Calculated properties

| formula | symmetry | system | theory | remark | result | observed |
|---|---|---|---|---|---|---|
| tetragonal PtSr₂SO₆ | I4/m | - | PBE | - | E_f -1.52 eV atom⁻¹ | - |
| monoclinic Rh₆ScC₂Te₂ | Pm | - | PBEsol | - | E_f -0.14 eV atom⁻¹ | - |
| monoclinic GeSi₅N₈ | Pm | -1% equibiaxial strain in (010) | GFN1-xTB (tight binding) | - | hole conductivity effective mass (directional harmonic mean) 1.789 mₑ; elastic strain energy 2.787 meV per atom; half-trace of the in-plane stress tensor (compression negative) -3.909 GPa | - |
| Cu2InGaO4 | P-3m1 | -1.2% uniaxial strain along [1-100] | HSE06 | - | calculated direct band gap 3.015 eV | - |
| monoclinic Tl₃AsSe₂S | Cm | -1.6% [001] uniaxial strain | PET-OMAD-S (machine-learned potential) | - | elastic strain energy 0.439 meV per atom; uniaxial stress (tension positive) -0.284 GPa | - |
| monoclinic Ti₃HfSi₂Ge₂ | Pm | - | r2SCAN | - | density of electronic states g(E) within roughly 0.2 eV on either side of the Fermi level 0.263 states/eV per atom | - |
| HfZrTi2O8 | I-4 | +0.5% biaxial strain in the (001) plane | PBEsol | - | calculated bandgap energy 3.07 eV | - |
| Mo₆BaS₈ Chevrel phase | - | +1.6% equibiaxial strain in (0001) | PBEsol | - | lattice constant a 9.302 Å; lattice parameter c 11.67 Å; ρ 5.522 g/cm3; mean nearest-neighbour distance 2.436 Å; shortest S nearest-neighbour distance 2.368 Å; maximum first-shell bond length around sulfur 2.593 Å | unstrained Mo6BaS8 (rhombohedral, R-3): a = 9.31, c = 11.7 Å (hexagonal axes) |
| orthorhombic ZrPbO₃ | Amm2 | +2% equibiaxial strain in (001) | PBE | - | mean atomic volume 15.3 Å³/atom | unstrained ZrPbO3 (Amm2): volume = 14.36 Å³/atom (diffraction) |
| TiO₂(B) | C2/m | +1.5% [010] uniaxial strain, lateral dimensions fixed | PBEsol | doubtful | hole conductivity effective mass (directional harmonic mean) 4.073 mₑ | unstrained TiO2 (anatase, I41/amd): hole mass = 0.8 m_e (298 K) |
| monoclinic Ta₅ZrC₆ | C2/m | - | PW91 | - | density of electronic states g(E) within roughly 0.4 eV on either side of the Fermi level 0.308 states/eV per atom | - |
| cubic BiPb | Pm3̄m | - | PBE+D3 | - | mean atomic volume 32.0 Å³/atom | - |
| trigonal AlGaInSb₃ | P3m1 | -2.4% equibiaxial strain in (0001) | PBEsol | - | lattice constant a 4.314 Å; lattice parameter c 10.99 Å; ρ 5.404 g/cm3; mean nearest-neighbour distance 2.661 Å; shortest Ga nearest-neighbour distance 2.644 Å; maximum first-shell bond length around gallium 2.649 Å | - |
| half-Heusler CoTiSb | - | +1.2% [110] uniaxial strain | PET-MAD-S 1.6+D3(BJ) (machine-learned potential) | - | mean atomic volume 16.4 Å³/atom | - |
| trigonal CdS | P3m1 | - | HSE06@PBE | - | calculated bandgap energy 1.92 eV | CdS (wurtzite, P63mc): band gap = 2.5 eV (bulk) |
| orthorhombic Sn₂ZrBa₃O₉ | Cmmm | - | vdW-DF-cx | - | calculated bandgap energy 1.74 eV | - |